Simulation summary

formula & space group & system & functional & remark & result & measured \\
\hline
Fe2Ru3Ni3 & Pmmm & -1.2% [010] uniaxial strain & DFT (PBEsol) & - & magnetic moment per atom 0.77 μB per atom & - \\
Ba2TiTaO6 & P4/mmm & +1.12% shear strain between [100] and [001] & DFT (PBE) & - & DOS within ~0.2 eV of EF 0.237 states/eV per atom; elastic strain energy 0.518 meV atom⁻¹; σ_shear 1.080 GPa & - \\
B2 NiAl & Pm-3m & - & DFT (LDA) & doubtful: it includes the strain energy of another functional's geometry & total-energy difference E − E_P213 -19.35 meV atom⁻¹ & - \\
Cu2O & Pn-3m & - & CHGNet 0.3.0 (machine-learned potential) & - & arithmetic mean of the Voigt and Reuss shear moduli 1.67 GPa; modulus of elasticity (Hill average) 4.98 GPa; elastic constant C11 147.2 GPa; elastic constant C12 137.8 GPa; elastic constant C44 0.68 GPa; polycrystalline Poisson's ratio ν (Hill average) 0.494 & shear modulus 10.35 GPa (Cu2O type, Hill average from single-crystal elastic constants, ultrasonic pulse), Young's modulus 30.12 GPa, C11 116.5 GPa (pulse-echo), C12 105 GPa, C44 13.6 GPa (cuprite, 293 K), Poisson's ratio 0.453 (Cu2O type, 293 K, Hill average from single-crystal elastic constants, ultrasonic pulse) \\
HfTaAl3C4 & P-6m2 & on the lattice of HfZrAl3C4 & DFT (PBEsol) & - & calculated energy band gap 0.00 eV & - \\
In3AlN4 & P3m1 & - & DFT (PBEsol) & - & lattice constant a 3.425 Å; c-axis lattice parameter 11.19 Å; ρ 6.244 g/cm³; mean nearest-neighbour (NN) spacing 2.051 Å & - \\
Al4PAs2Sb & Pm & - & PBE+D3 & doubtful & me* 0.21 m_0 & - \\
h-BN & P63/mmc & +2% biaxial strain in the (0001) plane & rev-vdW-DF2 & without LO-TO splitting & maximum zone-center phonon frequency (no LO-TO splitting) 1239 1/cm & unstrained BN (hexagonal, AA' stacking, P63/mmc): highest zone-centre phonon 1366 cm⁻¹ (Raman spectroscopy) \\
LiNbO2 & P63/mmc & -1% biaxial strain in the (0001) plane & DFT (PBEsol) & - & ⟨ε∞⟩ 8.488 & - \\
BiInSe2Te & R3m & - & PET-MAD-S 1.6+D3(BJ) (machine-learned potential) & - & heat of formation -0.46 eV/atom & - \\
wurtzite InP & P63mc & - & GFN1-xTB (tight binding) & without LO-TO splitting & maximum zone-center phonon frequency (no LO-TO splitting) 336 1/cm & InP (zinc blende, F-43m): highest zone-centre phonon 302 cm⁻¹ (confocal micro-Raman) \\
InGaPSb & Pmm2 & - & DFT (r2SCAN) & - & volume per atom 27.2 Å³ per atom & - \\